Calculated properties

| Crystal | Space group | System | Functional | Remark | Calculated smallest direct gap [eV] | experiment |
|---|---|---|---|---|---|---|
| monoclinic Zn2Mg5O7 | C2/m | +1.5% biaxial strain in the (100) plane | DFT-PBE | - | 2.670 | - |
| tetragonal hafnium titanate (HfTiO4) | P-4m2 | - | DFT-PBE | - | 2.402 | - |
| cubic SnNF | F-43m | - | DFT-r2SCAN | - | 0.926 | - |
| tetragonal HgLi2SiTe4 | I-42m | - | SCAN | - | 1.004 | - |
| trigonal Mo2SeTe3 | P3m1 | +2% uniaxial strain along [0001], other dimensions held | rVV10 | - | 0.738 | - |
| monoclinic yttrium orthotantalate (YTaO4) | P2/c | - | DFT-HSE06 | - | 6.158 | YTaO4 (C2/c): band gap 5.0 eV (transmittance) |
| tetragonal In2AgKSe4 | I-4 | - | DFT (LDA) | - | 0.402 | - |
| GaNaI4 | - | ultrathin sheet, on the lattice of NaAlI4 | RPBE | - | 1.106 | - |
| trigonal CrWS2Se2 | P3m1 | -2% biaxial strain in the (0001) plane | DFT-PBE | - | 0.707 | - |
| hexagonal diamond elemental silicon | P6_3/mmc | -2.25% biaxial strain in the (0001) plane | GW (G0W0 from LDA) | - | 2.020 | unstrained Si (diamond, Fd-3m): smallest direct gap 3.45 eV (single crystal, onset of direct transitions) |
| cubic perovskite barium titanium oxide | - | +1.5% biaxial strain in the (110) plane | DFT-HSE06 | - | 2.992 | unstrained BaTiO3 (Pm-3m): band gap 3.41 eV (thermal gap from high-temperature equilibrium conductivity (above 600 C), conductivity minimum vs PO2) |
| Cd3SSeTe | P3m1 | - | DFT-HSE06 | - | 0.868 | - |
| monoclinic YYbH2O4 | Pm | on the lattice of LaYH2O4 | DFT-PBEsol | 4f levels left out | 3.700 | - |
| cubic In4ZnMgO8 | F-43m | on the lattice of CdZnIn4O8 | DFT-PBE | - | 1.262 | - |
| trigonal MoWSSe3 | P3m1 | - | DFT-HSE06 | - | 1.223 | - |
| trigonal ZrSSe | P3m1 | - | AM05 | - | 1.173 | - |
| hexagonal GaInS2 | P-6m2 | +2.25% biaxial strain in the (0001) plane, other dimensions held | r2SCAN+D3(BJ) | - | 1.098 | - |
| rutile titania | - | -0.8% uniaxial strain along [001] | r2SCANh | - | 3.041 | unstrained TiO2 (rutile, P42/mnm): smallest direct gap 3.2 eV |
| Zn3P2 | Ia-3 | at 15 GPa | HSE06@PBE | - | 0.863 | Zn3P2 (P42/nmc) at ambient pressure: band gap 1.5 eV (300 K, direct) |
| orthorhombic Ti2CaSrO6 | Cmmm | +1% biaxial strain in the (001) plane | HSE03 | - | 3.372 | - |
| cadmoselite (cadmium(II) selenide) | - | - | DFT-HSE06 | - | 1.622 | band gap 1.7 eV (hexagonal) |
| cubic perovskite CsCdF3 | Pm-3m | +2% biaxial strain in the (001) plane | TPSS | - | 4.605 | - |
| rhombohedral GaInAs2 | R3m | on the lattice of InGaP2 | revPBE+D3(BJ) | - | 0.471 | unstrained Ga0.5In0.5As (alloy, F-43m): band gap 0.75 eV |
| monoclinic Ga2Al2SiO8 | C2/m | - | DFT-PBE | - | 3.517 | - |